Computed values

Within vdW-DF3-opt1, RbK2P in #225 is found to have an atomic volume of 30.6 Å3/atom.
Within r2SCAN+D3(BJ)-ATM, Ca6S5Se in #12 (at a pressure of 8 GPa) is found to have an atomic volume of 20.9 Å3/atom.
BeOsSn in #107 was studied in HSE06, where its atomic volume equals 14.3 Å3/atom.
Within rSCAN, NbRhCo2 in #123 is found to have an atomic volume of 12.6 Å3/atom.
LaCr2Si2C in P4/mmm was studied in MACE-MPA-0 (machine-learned potential), where its atomic volume equals 14.7 Å3/atom.
ZrTiPt2Si2 in #115 ((100) in-plane biaxial strain of -1.6%) was studied in r2SCAN+D3(BJ), where its atomic volume equals 17.4 Å3/atom.
Within LDA, La3Sn2Ga in P-3m1 is found to have an atomic volume of 28.3 Å3/atom.
rock salt MgSe in #225 was studied in LDA, where its atomic volume equals 20.1 Å3/atom.
Within LDA, LiNbO3-type ZnPbO3 is found to have an atomic volume of 11.9 Å3/atom.
Pd2Si3 in P63/mmc was studied in rMS-RPBEl, where its atomic volume equals 15.7 Å3/atom.
Within HISS, MgHf2In in #12 is found to have an atomic volume of 21.4 Å3/atom.
MgHg2Zn3S6 in P3m1 was studied in r2SCAN, where its atomic volume equals 22.1 Å3/atom.
Within MACE-MPA-0 (machine-learned potential), SrCdO2 in #152 is found to have an atomic volume of 18.7 Å3/atom.
Within PBEsol, Au3Si in Pm-3m is found to have an atomic volume of 16.7 Å3/atom.
Pt2NiAl3 in #160 ((11-20) in-plane biaxial strain of -0.5%) was studied in r2SCAN, where its atomic volume equals 16.4 Å3/atom.
Within PET-OMAD-S+D3(BJ) (machine-learned potential), RbKSe in P42/mmc is found to have an atomic volume of 37.2 Å3/atom.
Within r2SCAN, GaAl3N3P in #38 (at a pressure of 6 GPa) is found to have an atomic volume of 12.3 Å3/atom.
NaCa2CsCl6 in #146 was studied in BLYP, where its atomic volume equals 31.7 Å3/atom.
trigonal Se in P3121 (+0.75% uniaxial strain along [1-100]) was studied in r2SCAN+rVV10 (remark: doubtful: it relaxed to a cell whose proportions differ from the given one's by over 8%), where its atomic volume equals 26.9 Å3/atom. Experimentally, unstrained Se (P3121) has a volume of 27.26 Å³/atom (diffraction).
Within r2SCAN+D3(BJ)-ATM, CaO3 in Aea2 is found to have an atomic volume of 11.9 Å3/atom.
Within LDA, Sc2Se in #186 is found to have an atomic volume of 21.2 Å3/atom.
Within LDA, Ti4SbN2S in #187 is found to have an atomic volume of 12.7 Å3/atom.
ordered In0.25Al0.75P in #115 (at a pressure of 0.5 GPa) was studied in r2SCAN, where its atomic volume equals 21.6 Å3/atom.
BaSiTeO6 in P-6c2 was studied in MACE-MPA-0 (machine-learned potential), where its atomic volume equals 14.4 Å3/atom.
In3Ga3SbAs5 in #25 was studied in PBEsol, where its atomic volume equals 26.3 Å3/atom.
Within MACE-MPA-0 (machine-learned potential), ordered Ba0.5Sr0.5Mg2 in #216 is found to have an atomic volume of 32.8 Å3/atom.
Within r2SCAN0, antifluorite Mg2Si ((111) in-plane biaxial strain of -1%) is found to have an atomic volume of 20.6 Å3/atom. Experimentally, unstrained Mg2Si (Fm-3m) has a volume of 21.22 Å³/atom (diffraction).
Within SG4, TaAl in #187 is found to have an atomic volume of 16.9 Å3/atom.
ZnCdAl2Ga2O8 in #12 was studied in r2SCAN, where its atomic volume equals 10.4 Å3/atom.
Ti4Ni4In2SbAs in #82 was studied in PET-OMat-S+D3(BJ) (machine-learned potential), where its atomic volume equals 16.3 Å3/atom.
Within LDA, 1T-SnSe2 in P-3m1 is found to have an atomic volume of 24.7 Å3/atom. As measured, it has a volume of 25.64 Å³/atom (diffraction).
TiV4W in #216 was studied in PBEsol, where its atomic volume equals 14.0 Å3/atom.